First-principles data

HSE06@PBE gives hexagonal MoSSe (P63mc) (uniaxial [1-100] strain of +1.6%) a computed Eg (direct) of 2.127 eV.
GW (G₀W₀@PBE) gives BaCaFeH6 (F-43m) a computed Eg (direct) of 2.304 eV.
DFT (PBE) gives cubic perovskite LAO (ε_biax = -0.75% in the (001) plane) a computed Eg (direct) of 3.394 eV. Experiment gives unstrained LaAlO3 (perovskite, R-3c) a band gap of 5.6 eV.
PBE0@PBE gives tetragonal AlGaB2As4 (P-42m) (same cell size and shape as AlGaB2P4) a computed Eg (direct) of 1.665 eV.
GFN1-xTB (tight binding) predicts that WSSe (R3m) (remark: doubtful: it relaxed to a cell whose proportions differ from the given one's by over 8%) has a computed Eg (direct) of 2.126 eV. When WSSe (alloy, P63/mmc) is measured, the optical gap is 1.77 eV (1 layer, micro-photoluminescence peak).
r2SCAN meta-GGA gives cubic sodium tantalum oxide (Pm-3m) (ε_biax = +3% in the (001) plane) a computed Eg (direct) of 3.364 eV. In experiments on unstrained NaTaO3 (orthorhombic, Pnma), the band gap is 4.1 eV (direct).
DFT (PBE) predicts that hexagonal K5AgTe3 (P-62m) (at a pressure of 1 GPa) has a computed Eg (direct) of 1.200 eV.
HSE06@PBE gives triclinic Zr7P4O8 (P-1) (uniaxial [010] strain of +0.5%) a computed Eg (direct) of 1.670 eV.